Simulation summary

1. FeBiTe in P2<sub>1</sub>/c, no. 14, using the FeSbTe cell parameters: hybrid DFT (HSE06) calculated smallest direct gap 1.005 eV
2. Sn<sub>2</sub>TiO<sub>4</sub> in P4<sub>2</sub>/mbc, no. 135: hybrid DFT (HSE06) calculated smallest direct gap 2.020 eV [experimental value: optical gap = 1.5 eV (roughly, the onset of the photovoltage, at an unstated temperature, by surface photovoltage spectroscopy, on a powder)]
3. C14H24Sn2 in C2/m: HSE06+D3 calculated smallest direct gap 5.769 eV, hole mass (harmonic mean over directions) 2.547 m_e
4. Ga<sub>2</sub>Te<sub>5</sub> (digallium pentatelluride) in I4/m, no. 87: DFT (LDA) calculated smallest direct gap 0.988 eV [experimental value: Ga2Te5 (I4/m): smallest direct gap = 1.36 eV (film, optical absorption corrected for scattering)]
5. Mg<sub>2</sub>ZnSe<sub>2</sub>Te in I-4m2, no. 119, +3.38% [100]/[001] shear strain: hybrid DFT (HSE06) calculated smallest direct gap 2.562 eV, energy relative to the unstrained cell 2.222 meV/atom, shear stress 0.775 GPa
6. Ba<sub>3</sub>Te<sub>2</sub>O<sub>9</sub> in R-3m, no. 166: GW (G0W0 from r2SCAN) calculated smallest direct gap 1.873 eV
7. Na<sub>2</sub>BaPb<sub>2</sub>Te<sub>4</sub> in C2/m, no. 12: hybrid DFT (HSE06) calculated smallest direct gap 1.136 eV
8. In<sub>3</sub>AlP<sub>3</sub>As in Cm, no. 8, under biaxial strain of +1.2% in the (010) plane: DFT (LDA) calculated smallest direct gap 0.634 eV